Simulation summary

1. MgSiO₃ (magnesium metasilicate) (space group C2/m, monoclinic), (100) slab, 18.8 Å thick film: GGA-PBE avg. NN distance rNN 1.716 angstrom, slab thickness between the outermost nuclei 18.43 angstrom, minimum distance between any two atoms 1.603 angstrom
2. ReSnS₃Se (space group P3m1, trigonal): PBE+D3(BJ) a 3.440 angstrom, c-axis length 11.87 angstrom
3. GeSi₃ (space group R3̄m, rhombohedral), neutral Si-site vacancy (V_Si) (next to 4 Si), cell size N_atoms = 32: GGA-PBE average outward displacement of the defect's nearest neighbors -0.097 angstrom, maximum host-atom displacement 0.451 angstrom
4. In2Ga2AlP5 (space group R3m), (11-20) surface, 4.0 Å film: GGA-PBEsol VBM depth below vacuum 5.6 eV
5. Zn₇HgSeS₇ (space group Pm, monoclinic): GGA-PBE electron effective mass 0.15 m0
6. AlCuCo(110) surface (space group I4mm, tetragonal), 10.0 Å thick film: PET-OMat-S (machine-learned potential) specific surface energy 1.7 J/m2
7. Mo₂S₃Se (space group C2/m, monoclinic), two-dimensional (2D) nanosheet, 2L: PBE+D3(BJ) theoretical E_gap 1.0 eV [measured: Mo2S3Se (alloy, P63/mmc): optical gap = 1.79 eV (1 layer, photoluminescence)]
8. Nb₂Ta₃C₅(010) surface (space group Immm, orthorhombic), 8.9 Å thick film: GGA-PBE (remark: doubtful: it includes the strain energy of another functional's geometry) specific surface energy 1.5 J/m2
9. NbTi₂N₃(001) surface (space group Immm, orthorhombic), 4.5 Å thick film: GGA-PBEsol specific surface energy 2.9 J/m2
10. GaN (gallium(III) nitride): r2SCAN meta-GGA atomic volume 11 Å^3/atom [measured: volume = 11.52 Å³/atom (diffraction)]
11. zinc-blende beryllium sulphide (space group F4̄3m, cubic), neutral Be-site vacancy (V_Be), cell size N_atoms = 54: r2SCAN meta-GGA average outward displacement of the defect's nearest neighbors 0.079 angstrom, maximum host-atom displacement 0.079 angstrom
12. ZrHfS₄ (space group P2/m, monoclinic): PBE+D3(BJ) hole conductivity effective mass (directional harmonic mean) 0.636 m0